DFT results

TlPaO$_3$ (thallium protactinium oxide) (space group Pm$\bar{3}$m, cubic) | hybrid DFT (HSE06) | calculated band-gap energy: 4.13 eV
Pb2Sb2Te5 (space group P-3m1) | hybrid DFT (HSE06) | calculated band-gap energy: 0.69 eV
Bi$_2$AsS$_2$ (space group P$\bar{1}$, triclinic) | hybrid DFT (HSE06) | calculated band-gap energy: 1.03 eV
GeIrSe (space group P2$_1$/c, monoclinic) | hybrid DFT (HSE06) | calculated band-gap energy: 0.71 eV
KMgSb (potassium magnesium antimonide) (space group P4/nmm, tetragonal) | hybrid DFT (HSE06) | calculated band-gap energy: 1.87 eV
ZnSe (zinc selenide), start: r²SCAN | GW (G0W0 from r2SCAN) | calculated band-gap energy: 2.81 eV; vs observed: band gap 2.58 eV (sphalerite, at Γ)
ThTe2Br2 (space group C2/m) | HSE06+D3 | calculated band-gap energy: 0.58 eV
TlGe$_3$SbTe$_5$ (space group Cm, monoclinic) | r2SCAN+rVV10 | calculated band-gap energy: 0.16 eV
CuZn$_2$GaTe$_4$ (copper zinc gallium telluride) (space group I$\bar{4}$2m, tetragonal) | hybrid DFT (HSE06) | calculated band-gap energy: 1.77 eV
Al3BC3 (space group P63cm) | hybrid DFT (HSE06) | calculated band-gap energy: 2.58 eV
Ag-Au-Sn compound Ag$_3$Au$_2$Sn (space group Fddd, orthorhombic) | DFT (r2SCAN) | calculated band-gap energy: 0.00 eV
Sr$_3$Ga$_2$O$_6$ (strontium gallium oxide) (space group I4/mmm, tetragonal) | DD-RSH-CAM with spin-orbit coupling | calculated band-gap energy: 4.34 eV
Li$_3$UO$_4$ (lithium uranium oxide) (space group I4/mmm, tetragonal) | hybrid DFT (HSE06) | calculated band-gap energy: 3.66 eV
rock-salt GaN (space group Fm-3m) | G0W0 with spin-orbit coupling | calculated band-gap energy: 1.94 eV; vs observed: GaN (wurtzite, P63mc): band gap 3.42 eV
ZnCN2 (space group I-42d), start: r²SCAN | GW (G0W0 from r2SCAN) | calculated band-gap energy: 5.62 eV; vs observed: band gap 4.32 eV (indirect gap)
CrSi23O48 (space group P1) | hybrid DFT (HSE06) | calculated band-gap energy: 4.19 eV
Mg$_8$Al$_8$O$_7$N$_8$S (space group P1, triclinic) | hybrid DFT (HSE06) | calculated band-gap energy: 4.29 eV
Sc-Co-Al compound ScCoAl$_5$ (space group P4/mmm, tetragonal) | DFT (r2SCAN) | calculated band-gap energy: 0.00 eV
Mg2HgZnS4 (space group I-42m) | hybrid DFT (HSE06) | calculated band-gap energy: 2.83 eV
Mg$_2$Zn$_3$Se$_5$ (magnesium zinc selenide) (space group I$\bar{4}$m2, tetragonal) | r2SCAN+rVV10 | calculated band-gap energy: 2.29 eV
Cu$_3$InTe$_4$ (copper indium telluride) (space group I$\bar{4}$2m, tetragonal) | hybrid DFT (HSE06) | calculated band-gap energy: 0.00 eV
CsLaCdS$_3$ (cesium lanthanum cadmium sulfide) (space group Cmcm, orthorhombic) | hybrid DFT (HSE06) | calculated band-gap energy: 3.64 eV
Sr$_3$La$_4$O$_9$ (strontium lanthanum oxide) (space group Cc, monoclinic) | DFT (r2SCAN) | calculated band-gap energy: 4.29 eV
AgSc$_6$S$_4$ (silver scandium sulfide) (space group Cmcm, orthorhombic) | hybrid DFT (HSE06) | calculated band-gap energy: 0.00 eV
InNb3O9 (space group P21) | DD-RSH-CAM with spin-orbit coupling | calculated band-gap energy: 5.16 eV
Ca8ZnFe6SnSi16O48 (space group C2) | r2SCAN+U | calculated band-gap energy: 3.08 eV
Ni2Rh3 (space group C2/m) | DFT (r2SCAN) | calculated band-gap energy: 0.00 eV
Pr17Dy6YO36 (space group P1) | GW (G0W0 from r2SCAN) (remark: 4f levels left out) | calculated band-gap energy: 5.81 eV
chalcopyrite AgGaSe$_2$ | an optimally tuned hybrid with spin-orbit coupling | calculated band-gap energy: 1.67 eV; vs observed: band gap 1.83 eV
CdCrO$_4$ (cadmium chromium oxide) (space group Cmcm, orthorhombic) | hybrid DFT (HSE06) | calculated band-gap energy: 3.53 eV
zinc-blende GeSi | DD-RSH-CAM with spin-orbit coupling | calculated band-gap energy: 0.94 eV; vs observed: Si0.5Ge0.5 (alloy, amorphous): optical gap 1.45 eV (film, hydrogenated a-Si,Ge:H, about 50 at.% Ge, glow discharge, Tauc plot)
La5C2Br9 (space group P-1) | hybrid DFT (HSE06) | calculated band-gap energy: 2.27 eV